[r2SCAN] LaFeNi8Zn4 in I4/mcm: ρ_calc = 8.28 g/cm^3, cohesive energy per atom = 3.92 eV per atom, DOS at the Fermi level = 0.668 per eV per atom
[r2SCAN] TiFe6Al6 in Immm: magnetization M = 0.91 Bohr magnetons per atom
[rev-vdW-DF2] Sn3Ge2As2Te5 in Cm: ρ_calc = 6.19 g/cm^3
[r²SCAN+U] Ba4Fe3O10 in C2/m: max. atomic moment = 3.65 Bohr magnetons, net magnetization = 0.00 T
[r2SCAN] La2Rh2Cd in P4/mbm: ρ_calc = 8.50 g/cm^3, cohesive energy per atom = 4.63 eV per atom, DOS at the Fermi level = 0.66 per eV per atom
[r²SCAN+D4] (SBr2Cl)(SO3Cl) in P-1: ρ_calc = 2.64 g/cm^3
[r²SCAN+U] Ba4Co2Sc2O11 in R-3m: ρ_calc = 5.38 g/cm^3, E_compound − E_competing phases = -8 meV atom⁻¹
[r2SCAN] LiInF4 in P312: average volume per atom = 12.8 Å3/atom [observed: LiInF4 (Pbcn): volume = 11.54 Å³/atom (diffraction)]